DFT results

MS-B86bl predicts that Pb3Sn2SeTe4 [I4mm] (+1.2% uniaxial strain along [100]) has a calculated smallest direct gap of 0.390 eV. r2SCAN gives PdPtNiSi3 [R3m] (remark: without LO-TO splitting) a top optical phonon of 387 cm⁻¹. PET-OMat-S (machine-learned potential) gives Mn₂FeOsSi₈ [I4/mmm, No. 139] a bulk modulus of 165 GPa. PBEsol predicts that LaYBi2 [R-3m] (+1% biaxial strain in the (10-10) plane, other dimensions held) has a density of states within about 0.2 eV of the Fermi level of 0.162 states/eV per atom, a mean Fermi velocity of 5.876 10⁵ m/s, an energy relative to the unstrained cell of 2.593 meV/atom and a mean in-plane stress, positive in tension of 1.242 GPa. HSE06 predicts that CaYCuS₃ [C2/m, No. 12] has a mean distance from the Cu site to its 4 nearest neighbours of 2.447 Å. rev-vdW-DF2 predicts that Heusler NbRu₂Al (ε_biax = +1% in the (001) plane) has a density of states within about 0.2 eV of the Fermi level of 0.071 states/eV per atom, an energy relative to the unstrained cell of 4.057 meV/atom and a mean in-plane stress, positive in tension of 4.410 GPa. PBEsol gives iron monoxide [P4₂/mmc, No. 131] (remark: not the ground state) a density of states within about 0.2 eV of the Fermi level of 1.010 states/eV per atom, a mean Fermi velocity of 1.563 10⁵ m/s, a spin polarisation near the Fermi level of -70.74 % and a largest spin moment on one atom of 1.985 μB. As measured, FeO (Fm-3m) has an ordered moment of 4.03 μB (for Fe, for the composition Fe₀.₉₉O, at 8 K, by neutron diffraction, on a powder). HISS predicts that YTiPdCu [F4̄3m, No. 216] (remark: doubtful: the cell is unstable against strain in DFT) has a bulk modulus of 82 GPa.